Pb7S5Se2 in C2/m by HSE06 hybrid DFT => formation energy -0.58 eV/atom
Zr3Se2Te4 in P-3m1 by HSE06+D3(BJ) => density of states within about 0.2 eV of the Fermi level 0.210 states/eV per atom, shear modulus (Hill average) 30.44 GPa, Young's modulus (Hill average) 72.19 GPa, elastic constant C11 94.55 GPa, elastic constant C12 16.23 GPa, elastic constant C13 15.57 GPa
beta-germanium monotelluride, at a pressure of 4 GPa by HSEsol (remark: doubtful: the result may have an error that comes from the set-up or the analysis) => theoretical smallest direct gap 0.183 eV
AuSnSb in F-43m by DFT (PBEsol) => formation energy -0.07 eV/atom
MgCePd2P2 in P-3m1 by HSE06 hybrid DFT => formation energy -1.17 eV/atom
Pb2SeTe in Pmn21, on the lattice of Sn2SeTe by GW (G0W0@HSE06) => theoretical smallest direct gap 0.608 eV; vs expt.: unstrained PbSe0.5Te0.5 (alloy, Fm-3m): band gap = 0.3 eV (300 K, optical gap)
TaCo3 in P63/mmc by SG4 => volume 11.6 Å³/atom; vs expt.: TaCo3 (Pm-3m): volume = 12.36 Å³/atom (diffraction)
CCl3F3Ge in C2/m by r2SCAN+D3(BJ)-ATM (remark: doubtful) => hole mass (harmonic mean over directions) 4.526 m_e
Ta2NbWSe8 in Pmm2 by rev-vdW-DF2 => density of states within about 0.4 eV of the Fermi level 0.608 states/eV per atom
B5AlP5As in P3m1, uniaxial [11-20] strain of -3% by MGGAC => density of states within about 0.4 eV of the Fermi level 0.074 states/eV per atom
LaAuCuGa2 in P4/nmm by PBEsol+D3(BJ) => density of states within about 0.2 eV of the Fermi level 0.596 states/eV per atom
AuIn2SnBi in P3m1 by r2SCAN meta-GGA => density of states within about 0.2 eV of the Fermi level 0.461 states/eV per atom
Ir5NiGe4 in Pm, with the lattice vectors of Co5NiGe4 by BEEF-vdW => density of states within about 0.2 eV of the Fermi level 0.619 states/eV per atom
W2AlC in P63/mmc by vdW-DF3-opt1 => formation energy -0.02 eV/atom
WCo2 in Fd-3m, ferromagnetic configuration by AM05 => density of states within about 0.2 eV of the Fermi level 1.643 states/eV per atom, largest spin moment on one atom 0.000 μB
Ti2ZrSe4Te2 in P-3m1, on the lattice of Hf2ZrSe4Te2 by vdW-DF2 (remark: doubtful: so small a gap may close between the k-points) => theoretical band gap 0.03 eV
CB4Cl6O in R3m by r2SCAN+D3(BJ) => volume 21.3 Å³/atom; vs expt.: volume = 22.69 Å³/atom (292 K, diffraction)
AlGaN2 in P3m1 by DFT (PBEsol) => bulk modulus 196 GPa
Nb4P5 in I4/m, +1% isotropic strain within the (001) plane by GAM => theoretical band gap 0.00 eV
Sr2RhCoSi2 in P-4m2, +1.2% biaxial strain in the (001) plane by r2SCAN meta-GGA (remark: doubtful) => energy relative to the unstrained cell 3.181 meV/atom
palmierite-type strontium orthovanadate, +2% equibiaxial strain in (10-10), other strain components zero by LAK => theoretical smallest direct gap 4.447 eV; vs expt.: unstrained Sr3V2O8 (rhombohedral, R-3m): optical gap = 3.85 eV (fundamental absorption boundary, optical absorption)
ScPt5In2 in I4/mmm, +0.75% biaxial strain in the (001) plane by DFT (PBEsol) => density of states within about 0.2 eV of the Fermi level 0.281 states/eV per atom, energy relative to the unstrained cell 1.081 meV/atom, mean in-plane stress, positive in tension 1.494 GPa
Ag3Au3O4 in R-3m, +1.2% uniaxial strain along [0001] by r2SCAN meta-GGA => density of states within about 0.2 eV of the Fermi level 0.701 states/eV per atom, energy relative to the unstrained cell 0.252 meV/atom, uniaxial stress, positive in tension 0.604 GPa
Pd2Si (palladium silicide) in Fm-3m by optB86b-vdW => bulk modulus 169 GPa
NaCrTe2 in R-3m by PET-OMat-S (machine-learned potential) => volume 31.5 Å³/atom
Ti2CrN3 in I4/mmm, -1.5% isotropic strain within the (001) plane by LAK => net magnetic moment 0.33 μB/atom
Au2InBi3 in P4/mmm by r2SCAN meta-GGA (remark: doubtful) => density of states within about 0.2 eV of the Fermi level 0.435 states/eV per atom
Nb4CoNi3Si4 in Pm by mBEEF (remark: doubtful: it includes the strain energy of another functional's geometry) => formation energy -0.70 eV/atom
Sb3Se4 in P63/m by r2SCAN meta-GGA => formation energy -0.07 eV/atom
ScFe2Ga4 in I4/mmm, at 2 GPa by MS1 => net magnetic moment 0.53 μB/atom
Ni5Cu3In4 in P3m1, with the lattice vectors of Ni5Ag3In4 by r2SCAN meta-GGA => density of states within about 0.4 eV of the Fermi level 0.626 states/eV per atom
C40 titanium disilicide by r2SCAN meta-GGA => volume 14.0 Å³/atom; vs expt.: TiSi2 (Fddd): volume = 14.14 Å³/atom (diffraction)